Crystal & Space group & Case & Functional & Remark & Result & expt. \\
\hline
VWN2 & P-6m2 & - & PBE & - & density of states within about 0.2 eV of the Fermi energy 0.492 states/eV per atom; mean carrier speed at the Fermi energy 4.311 10⁵ m/s & - \\
Mo$_{2}$Ru$_{5}$Co & Amm2 & - & PBE & - & density of states within about 0.2 eV of the Fermi energy 0.893 states/eV per atom & - \\
beta-MnO$_{2}$ & - & (001) in-plane biaxial strain of -1% & PBEsol & - & density of states within about 0.2 eV of the Fermi energy 0.243 states/eV per atom; largest on-site spin moment 2.418 μB; total energy per atom referenced to zero strain 2.741 meV per atom; half-trace of the in-plane stress tensor (compression negative) -4.559 GPa & unstrained MnO2 (P42/mnm): ordered moment 2.34 μB (for Mn) \\
LaFeSe$_{3}$ & Pm$\bar{3}$m & - & LDA & - & density of states within about 0.2 eV of the Fermi energy 1.094 states/eV per atom; spin polarization near the Fermi level -69.01 %; largest on-site spin moment 2.116 μB & - \\
Fe$_{2}$CoZn & P4/mmm & in the Fe$_{2}$CoAl lattice & revTPSS & - & density of states within about 0.2 eV of the Fermi energy 0.509 states/eV per atom; mean carrier speed at the Fermi energy 3.622 10⁵ m/s; spin polarization near the Fermi level -57.57 %; largest on-site spin moment 2.598 μB & - \\
Cd$_{3}$CTe & Pmmm & - & revTPSS & - & density of states within about 0.2 eV of the Fermi energy 0.233 states/eV per atom & - \\
NbSTe & R3m & - & PBE+D3(BJ) & - & density of states within about 0.2 eV of the Fermi energy 1.056 states/eV per atom; mean carrier speed at the Fermi energy 2.065 10⁵ m/s & - \\
ZrSnS$_{4}$ & Cmmm & in the VSnS$_{4}$ lattice & PBEsol & - & density of states within about 0.2 eV of the Fermi energy 0.110 states/eV per atom & - \\
TiMoSe$_{4}$ & P$\bar{6}$m2 & under uniaxial strain of +1% in the [0001] direction & GFN1-xTB (tight binding) & doubtful: it relaxed to a cell whose proportions differ from the given one's by over 8% & density of states within about 0.2 eV of the Fermi energy 0.270 states/eV per atom; total energy per atom referenced to zero strain 0.211 meV per atom; uniaxial stress (+ tensile, − compressive) 0.691 GPa & - \\
Sr$_{2}$BiNbO$_{6}$ & P4/mmm & - & PBEsol & - & density of states within about 0.2 eV of the Fermi energy 0.123 states/eV per atom & - \\
VWO5 & I4mm & - & PBEsol & - & density of states within about 0.2 eV of the Fermi energy 0.315 states/eV per atom & - \\
AuCuSn$_{8}$ & C222 & - & PBEsol & doubtful & density of states within about 0.2 eV of the Fermi energy 0.487 states/eV per atom & - \\